{"compound": "MnFePdNi", "space_group": "P4mm", "system": "(110) surface plane, 5.7 Å thick film", "method": "GGA-PBEsol", "work function [eV]": 4.58}
{"compound": "delta-titanium hydride", "system": "(111) surface plane, 15.3 Å thick film", "method": "GGA-PBEsol", "work function [eV]": 4.25}
{"compound": "FeB-type titanium monosilicide", "system": "(010) surface plane, 5.4 Å thick film", "method": "LDA", "work function [eV]": 4.33}
{"compound": "ordered CoGe₀.₅Si₀.₅", "space_group": "P2₁", "system": "(001) surface plane, 17.9 Å thick film", "method": "r²SCAN", "work function [eV]": 4.58}
{"compound": "hcp cobalt", "system": "(0001) surface plane, 4.0 Å thick film", "method": "GGA-PBEsol", "work function [eV]": 5.14, "experimental value": "work function = 5.2 eV (single crystal, (0001) face, angle-resolved photoemission)"}
{"compound": "Au", "space_group": "Fm-3m", "system": "(111) surface, 7.1 Å film", "method": "GGA-PBEsol", "work function [eV]": 5.26, "experimental value": "work function = 5.503 eV (fcc, (111) face, 30 K, laser ARPES)"}
{"compound": "CdI2-type palladium ditelluride", "system": "(101̄0) surface plane, 17.7 Å thick film", "method": "LDA", "work function [eV]": 4.96}
{"compound": "AuAgAl", "space_group": "R3m", "system": "(11-20) surface, 7.4 Å film", "method": "r²SCAN+rVV10", "work function [eV]": 4.53}
{"compound": "KNi₂Se₂", "space_group": "I4/mmm", "system": "(100) surface plane, 5.8 Å thick film", "method": "GGA-PBEsol", "work function [eV]": 3.80}
{"compound": "Si₂CGe", "space_group": "R3m", "system": "(112̄0) surface plane, 10.0 Å thick film", "method": "vdW-DF-cx", "work function [eV]": 4.56}
{"compound": "YScIn₂N₄", "space_group": "C2/m", "system": "(010) surface plane, 8.4 Å thick film", "method": "GGA-PBE", "remark": "doubtful", "work function [eV]": 3.85}
{"compound": "ordered Al₀.₅In₀.₅", "space_group": "P4/mmm", "system": "(101) surface plane, 5.1 Å thick film", "method": "GGA-PBE", "work function [eV]": 4.13}
{"compound": "indium antimonide (InSb)", "system": "(100) film, ~14 Å thick, outermost Sb replaced by P", "method": "PBE+D3(BJ)", "work function [eV]": 4.33}
{"compound": "AuGa2", "space_group": "Fm-3m", "system": "(111) surface, 10.5 Å film", "method": "GGA-PBEsol", "work function [eV]": 4.32}
{"compound": "BaPbSO₆", "space_group": "F4̄3m", "system": "(110) surface plane, 5.9 Å thick film", "method": "GGA-PBE", "remark": "doubtful: the cells may differ in a second way, such as a distortion that only some of them made, so their differences needn't come from the stated change", "work function [eV]": 3.98}
{"compound": "Nb₃WTe₆S₂", "system": "sheet", "method": "r²SCAN+rVV10", "work function [eV]": 5.19}